DFT results

r²SCAN gives Co₃IrGe₄ in No. 12 a density of states within about 0.2 eV of the Fermi level of 0.500 states/eV per atom, a shear modulus (Hill average) of 83.71 GPa, a Young's modulus (Hill average) of 213.8 GPa, a Poisson's ratio (Hill average) of 0.277, a longitudinal speed of sound in a polycrystal of 5.223 km/s and a transverse speed of sound in a polycrystal of 2.901 km/s. r2SCAN+rVV10 gives Ir₂CoAl₄ in No. 123 (cell parameters taken from Cu₂CoAl₄) a density of states within about 0.2 eV of the Fermi level of 0.321 states/eV per atom, a spin polarisation near the Fermi level of 39.02 % and a largest spin moment on one atom of 0.732 μB. HSE06 predicts that Sc₂CoGa in No. 123 has a density of states within about 0.2 eV of the Fermi level of 0.309 states/eV per atom, a spin polarisation near the Fermi level of 5.53 % and a largest spin moment on one atom of 1.762 μB. rev-vdW-DF2 gives HfNbPtS₆ in No. 156 (under biaxial strain of -4.5% in the (0001) plane) a density of states within about 0.2 eV of the Fermi level of 0.263 states/eV per atom, an energy relative to the unstrained cell of 51.20 meV/atom and a mean in-plane stress, positive in tension of -9.458 GPa. SCAN gives Ca2N2S in C2/c (at 8 GPa) a density of states within about 0.2 eV of the Fermi level of 0.543 states/eV per atom. HSE06 predicts that Sr₄PdAg₃ in No. 166 has a density of states within about 0.2 eV of the Fermi level of 0.608 states/eV per atom, a shear modulus (Hill average) of 11.98 GPa, a Young's modulus (Hill average) of 31.47 GPa, an elastic constant C11 of 43.08 GPa, an elastic constant C12 of 21.25 GPa and an elastic constant C13 of 19.17 GPa. OFR2 predicts that Nb₂TaSiGe₅ in No. 5 has a density of states within about 0.2 eV of the Fermi level of 0.374 states/eV per atom. PBEsol gives La₃Zn₂Hg₄ in No. 12 a density of states within about 0.2 eV of the Fermi level of 0.742 states/eV per atom. r²SCAN gives IrRh₆Zn in No. 123 (remark: doubtful: the average over energy may be far from the value at the Fermi level itself, and can even change the other way) a density of states within about 0.2 eV of the Fermi level of 0.898 states/eV per atom. LDA gives TiCo₂Sn in No. 123 (under biaxial strain of +1% in the (001) plane) a density of states within about 0.2 eV of the Fermi level of 0.913 states/eV per atom, a mean Fermi velocity of 1.874 10⁵ m/s, a spin polarisation near the Fermi level of -19.85 % and a largest spin moment on one atom of 0.652 μB. Experiment gives unstrained TiCo2Sn (Fm-3m) an ordered moment of 1.03 μB (for Co, Moment per Co). HSEsol gives NiAgPd2In2 in P3m1 (on the lattice of NiAgCu2In2) a density of states within about 0.2 eV of the Fermi level of 0.309 states/eV per atom. r²SCAN predicts that Hf₃VMoC₅ in No. 8 (cell parameters taken from Ti₃VMoC₅) has a density of states within about 0.2 eV of the Fermi level of 0.258 states/eV per atom. rev-vdW-DF2 predicts that Co₂S in No. 63 (8 GPa) has a density of states within about 0.2 eV of the Fermi level of 0.968 states/eV per atom. HSE06 predicts that Ca₂AlGaN₂ in No. 99 (remark: doubtful: the k-mesh, or the interpolation on it, may be too coarse) has a density of states within about 0.2 eV of the Fermi level of 0.110 states/eV per atom. r²SCAN gives VTi₂Si₂C₅ in No. 156 (+3% biaxial (112̄0) strain at constant perpendicular cell length) a density of states within about 0.2 eV of the Fermi level of 0.372 states/eV per atom, a spin polarisation near the Fermi level of 60.87 % and a largest spin moment on one atom of 0.592 μB. r²SCAN gives Hf₃Ga₂ in No. 127 a density of states within about 0.2 eV of the Fermi level of 1.008 states/eV per atom.